First-principles data

formula & space group & case & method & remark & result & measured \\
\hline
MgCdHg$_2$Se$_4$ & Cm & - & r²SCAN & - & formation energy per atom -0.68 eV per atom & - \\
BaAgBiSeS$_2$ & Pm & - & HSE06 & - & volume per atom 27.4 Å^3/atom & - \\
Ga$_5$N$_3$O$_3$ & Pmm2 & - & PBEsol & - & formation energy per atom -1.12 eV per atom & - \\
BaMgC2O6 & R-3 & - & HSE06 & - & Θ$_D$ (elastic) 424.5 K & - \\
CuCd$_2$InS$_4$ & I$\bar{4}$2m & - & r²SCAN & - & calculated band gap 0.60 eV & - \\
wurtzite CdSe & P6$_3$mc & at 6 GPa & PBEsol & - & softest optical mode frequency at q = 0 (negative if unstable) 18.63 1/cm & - \\
Cs2KAg3C6 & C2/m & - & r²SCAN & - & calculated band gap 2.65 eV & - \\
Cs$_2$TiF$_6$ & P$\bar{3}$m1 & - & r²SCAN & - & volume per atom 18.5 Å^3/atom & volume = 18.59 Å³/atom (295 K, diffraction) \\
ScAuF$_6$ & R$\bar{3}$ & - & SevenNet-l3i5 (machine-learned potential) & without LO-TO splitting & highest Γ-point phonon frequency 521 1/cm & - \\
K$_2$LiScI$_2$Br$_4$ & I4/m & -0.75% biaxial strain in the (110) plane & r²SCAN & - & softest optical mode frequency at q = 0 (negative if unstable) 14.27 1/cm; average ε$_∞$ 3.488; static refractive index n(0) averaged over directions 1.868 & - \\
NaAlSe2 & C2/c & +1.6% biaxial strain in the (001) plane, other dimensions held & PBEsol & - & softest optical mode frequency at q = 0 (negative if unstable) 64.04 1/cm & - \\
V$_2$ZnN & P6$_3$/mmc & on the lattice of Ti2ZnN & r²SCAN & - & electronic density of states near the Fermi level (within about 0.2 eV) 0.663 states/eV per atom & - \\
BiOI & C2/m & - & LDA & doubtful: it includes the strain energy of another functional's geometry & formation energy per atom -1.20 eV per atom & - \\
Sr2Cu2ZrSe5 & C2/m & - & MACE-MPA-0 (machine-learned potential) & without LO-TO splitting & highest Γ-point phonon frequency 189 1/cm & - \\
CaZnTa$_2$N$_2$O$_4$ & I$\bar{4}$2m & - & mBEEF & - & volume per atom 11.7 Å^3/atom & - \\
TiAl3-type Pd3In & I4/mmm & +2% biaxial strain in the (110) plane & SOGGA & - & softest optical mode frequency at q = 0 (negative if unstable) 134.7 1/cm & - \\